Simulation summary

With DFT (LDA), we obtain for tetragonal SiIn [I-4m2] a formation energy of 0.3 eV/atom.

Calculations on InI3 [P21/c] (-3% biaxial strain in the (001) plane) with PET-MAD-S 1.6+D3(BJ) (machine-learned potential) yield an energy relative to the unstrained cell of 3.954 meV/atom and a mean in-plane stress, positive in tension of -0.530 GPa.

Calculations on orthorhombic ordered Sn0.25Ge0.75O2 [Immm] (+0.8% uniaxial strain along [010]) with PBE+D3(BJ) yield a mean electron effective mass of 0.20 m_e.

With PBE+D3(BJ), we obtain for hexagonal ZrSSe [P63mc] (on the lattice of MoSSe) a mean distance to the nearest neighbour of 2.530 Å and a mean distance from the Zr site to its 6 nearest neighbours of 2.563 Å.

With GW (G0W0 from PBE), we obtain for NaAsS2 [R-3m] (at 4.5 GPa) a theoretical band gap of 1.8 eV. Experiment gives NaAsS2 (P21/c) at ambient pressure a band gap of 2.23 eV.

With BLYP, we obtain for cubic MoCoNi2 [F-43m] a net magnetic moment of 0.2 μB/atom.

Calculations on CdI2-type HfS2 with PET-MAD-S 1.6+D3(BJ) (machine-learned potential) yield a volume of 22 Å³/atom.

Calculations on Cu8O2SeS [F-43m] (-2% biaxial strain in the (001) plane) with DFT-PBEsol yield a mean electron effective mass of 0.19 m_e.

With DFT-PBE, we obtain for tetragonal ScPb2NbO6 [P4/mmm] (remark: doubtful) a mean electron effective mass of 0.44 m_e.

Calculations on tetragonal Na2MgZnAs2 [P-4m2] (+1% biaxial strain in the (001) plane) with DFT (LDA) (remark: without LO-TO splitting) yield a highest zone-center phonon frequency of 317 cm-1.

With PET-OMat-S (machine-learned potential), we obtain for NaSb3O9 [P6/mmm] (+2% biaxial strain in the (0001) plane) a volume of 15 Å³/atom.

Calculations on trigonal ordered ZnSe0.5Te0.5 [P3m1] with DFT-PBE yield a lattice constant a of 4.212 Å, a lattice constant c of 6.915 Å, a density of 5.273 g/cm³, a mean distance to the nearest neighbour of 2.536 Å, a shortest distance from Te to its first shell of neighbours of 2.626 Å and a longest distance from Te to its first shell of neighbours of 2.677 Å.

Calculations on hexagonal LaRu3Si2 [P6/mmm] (at 12 GPa) with DFT-r2SCAN (remark: doubtful: it relaxed to a cell whose proportions differ from the given one's by over 8%) yield a lowest optical phonon at the zone centre (negative if imaginary) of 61.69 cm⁻¹.

With LDA (VWN), we obtain for tetragonal SmRuSi [P4/nmm] (+2.4% biaxial strain in the (001) plane) a net magnetic moment of 2.0 μB/atom. As measured, unstrained SmRuSi (P4/nmm) has a saturation moment per atom of 0.05 μB (magnetization).

With PET-MAD-S 1.6 (machine-learned potential), we obtain for a two-dimensional (2D) nanosheet of ordered AlSe0.5S0.5 (+3% biaxial strain in its plane) an energy relative to the unstrained cell of 17.40 meV/atom and a mean in-plane stress, positive in tension of 2.975 N/m.

With PET-OMat-S (machine-learned potential), we obtain for monoclinic HfV3Si4 [Pm] a lowest optical phonon at the zone centre (negative if imaginary) of 143.2 cm⁻¹.

With rev-vdW-DF2, we obtain for tetragonal PbZnSiSe4 [I-4] a hole mass (harmonic mean over directions) of 0.710 m_e.

With PBE0@PBE, we obtain for monoclinic ordered In0.75Al0.25N [Pm] a theoretical band gap of 2.0 eV.

With DFT-r2SCAN, we obtain for Al an elastic constant C44 of 50.14 GPa, a Poisson's ratio (Hill average) of 0.289, a longitudinal speed of sound in a polycrystal of 7.385 km/s, a transverse speed of sound in a polycrystal of 4.024 km/s and an elastic Debye temperature of 531.8 K. When it is measured, the C44 is 28.5 GPa (cubic, single crystal, 298 K), the Poisson's ratio is 0.345 (293 K, isotropic aggregate), the longitudinal speed of sound is 6.42 km/s (polycrystal, 295 K), the transverse speed of sound is 3.1 km/s (273 K) and the Debye temperature is 428 K (fcc).

Calculations on marcasite-type OsP2 [Pnnm] (+1% uniaxial strain along [100]) with DFT-r2SCAN yield a theoretical smallest direct gap of 1.258 eV.

Calculations on Cs3RbF4 [Cmmm] with DFT-PBEsol yield a theoretical band gap of 5.1 eV.

Calculations on orthorhombic BaMgTi2O6 [Pmm2] with DFT-PBE yield a lowest optical phonon at the zone centre (negative if imaginary) of 114.5 cm⁻¹, a mean electronic relative permittivity of 4.312 and a long-wavelength refractive index (mean over directions) of 2.076.

Calculations on monoclinic Hg6TeS2Se3 [C2] with PET-OMAD-S (machine-learned potential) yield a shear modulus (Hill average) of 13.21 GPa, a Young's modulus (Hill average) of 36.42 GPa, a Poisson's ratio (Hill average) of 0.378, a longitudinal speed of sound in a polycrystal of 2.915 km/s, a transverse speed of sound in a polycrystal of 1.291 km/s and an elastic Debye temperature of 142.0 K.

With rev-vdW-DF2, we obtain for Ta3NbC4 [Cmmm] a volume of 11 Å³/atom.

With DFT-r2SCAN, we obtain for KLaTi2O6 [P4/mmm] a volume of 12 Å³/atom.

With DFT-r2SCAN, we obtain for tetragonal YSiGeTaO8 [I-4m2] a density of 6.005 g/cm³, a mean distance to the nearest neighbour of 1.770 Å, a lattice constant a of 6.728 Å, a lattice constant c of 6.091 Å and a mean distance from the Y site to its 4 nearest neighbours of 2.193 Å.

Calculations on orthorhombic Cs2Pb2Br5I [Cmmm] with DFT-PBEsol yield a volume of 42 Å³/atom.

Calculations on tetragonal YTaN2F2 [P-4m2] with DFT-PBE yield a lowest optical phonon at the zone centre (negative if imaginary) of 45.03 cm⁻¹.

With BLYP, we obtain for MoP [P-6m2] a formation energy of -0.5 eV/atom.

With DFT-PBE, we obtain for Cs4V2S5 [Cm] (-2.4% biaxial strain in the (010) plane) a largest spin moment on one atom of 2.063 μB.

With PET-OMat-S (machine-learned potential), we obtain for rhombohedral ordered Hg0.5Zn0.5Se [R3m] a lowest optical phonon at the zone centre (negative if imaginary) of 33.61 cm⁻¹.

With PET-OMAD-S (machine-learned potential), we obtain for orthorhombic SrCuO2 [Cmcm] a volume of 14 Å³/atom.